MgMnP₂O₇ (C2, no. 5) by r2SCAN+U => theoretical band gap 4.6 eV
CeHf₃O₈ (P-1, no. 2) by DFT-HSE06 => theoretical band gap 4.1 eV
Nb₂O₂(Se₂O₅)(SeO₃)₂ (P1, no. 1) by r2SCAN+rVV10 => theoretical band gap 3.0 eV
BeAs₂ (I4₁22, no. 98) by DFT-HSE06 => theoretical band gap 1.6 eV
CdIrF₆ (R-3, no. 148) by DFT-HSE06 => theoretical band gap 2.1 eV
SrTiTeO6 (P312) by DFT-HSE06 => theoretical band gap 4.3 eV
Sb₃Te₂S (P-3m1, no. 164) by r2SCAN+rVV10 (remark: without spin-orbit coupling) => theoretical band gap 0.0 eV
CaBe₂Te₃ (Cc, no. 9) by DFT-HSE06 => theoretical band gap 2.6 eV
Sr₂La₂O₅ (Cmce, no. 64) by PBE0 => theoretical band gap 5.7 eV
HgBeSe₂ (I-42d, no. 122) by DFT-HSE06 => theoretical band gap 1.9 eV
InAsTe3 (P21/m) by DFT-HSE06 => theoretical band gap 0.0 eV
Sr₂CaTi₃O₉ (P4/mmm, no. 123) by DFT-HSE06 => theoretical band gap 3.4 eV
MgBeSn₂P₄ (I-4, no. 82) by B3LYP => theoretical band gap 2.1 eV
In6TeO12 (R-3) by DFT-HSE06 => theoretical band gap 2.9 eV
half-Heusler ScNiBi by DFT-HSE06 => theoretical band gap 0.3 eV
CuInTe2 (I-42d) by DD-r2SCANH with spin-orbit coupling => theoretical band gap 0.7 eV; vs experiment: band gap 0.95 eV (chalcopyrite, 298 K)
Cd₃BeO₄ (Pmn2₁, no. 31) by DFT-HSE06 => theoretical band gap 1.8 eV
Y3GaS6 (Cmc21) by DFT-HSE06 => theoretical band gap 3.1 eV; vs experiment: band gap 2.88 eV (powder, optical absorption edge)
Li₂CdI₄ (I-42m, no. 121) by an optimally tuned hybrid with spin-orbit coupling => theoretical band gap 5.1 eV
defect chalcopyrite CdGa2Te4 (I-4) by DD-r2SCANH with spin-orbit coupling => theoretical band gap 1.9 eV
CuPt-ordered Ga2AsP (R3m) by DFT-HSE06 => theoretical band gap 1.9 eV; vs experiment: GaP0.5As0.5 (alloy, F-43m): band gap 2.05 eV
Mg₃AsN (Pnma, no. 62) by TASK => theoretical band gap 2.9 eV
Cu₂CdSnTe₂S₂ (Fmm2, no. 42) by DFT-HSE06 => theoretical band gap 0.6 eV
CaW₂O₆ (Pnma, no. 62), spin-unpolarized by r2SCANh => theoretical band gap 0.0 eV